[DFT-PBEsol] MnFeCo2 (P4mm), (110) surface, 3.4 Å film (remark: doubtful): density of states within about 0.2 eV of the Fermi level = 1.355 states/eV per atom, spin polarisation near the Fermi level = -52.03 %
[DFT (r2SCAN)] GeSi₂ (P3m1, trigonal), neutral interstitial Li, 24-atom cell, Ge-rich (remark: doubtful: it includes the strain energy of another functional's geometry): formation energy = 0.56 eV
[DFT (LDA)] AlCl3 (C2/m): volume = 20.9 Å³ per atom [lab value: volume 22.09 Å³/atom (diffraction)]
[HSE06@PBE] InTe (P6₃/mmc, hexagonal), ultrathin sheet, 2 layers: ionization potential = 5.31 eV
[MACE-MPA-0+D3(BJ) (machine-learned potential)] 2H-WSe2 (P63/mmc), Nb substituting for W, 1 in 8: substitution energy = -0.90 eV
[vdW-DF-C09] Si₃GeC₂ (C2, monoclinic): density of states within about 0.4 eV of the Fermi level = 0.192 states/eV per atom
[PET-OMAD-S+D3(BJ) (machine-learned potential)] Ga₂InN₃ (Cmc2₁, orthorhombic): formation energy = -0.47 eV per atom
[DFT-PBE] MoW₂ (010) (Fmmm, orthorhombic), 11.3 Å film: surface energy = 3.11 J/m²
[DFT-PBE] Mo3CrN4 (P-6m2), (11-20) surface, 7.0 Å film (remark: doubtful): surface energy = 2.21 J/m²
[MACE-MPA-0 (machine-learned potential)] Sn2S3Se (P2/m), Bi substituting for Se, 1 in 4 (remark: doubtful: it includes the strain energy of another functional's geometry): substitution energy = 1.53 eV
[DFT (r2SCAN)] Nb₂O₅ (010) (Pmmn, orthorhombic), 12.9 Å film: computed band gap = 1.78 eV [lab value: bulk Nb2O5 (phase not stated): band gap 3.4 eV (approximate)]
[rSCAN] Co₃Fe₂ (I4/mmm, tetragonal), neutral vacancy on the Co sublattice (14-fold site), 25-atom cell, Fe-rich (remark: doubtful: it includes the strain energy of another functional's geometry): formation energy = 1.76 eV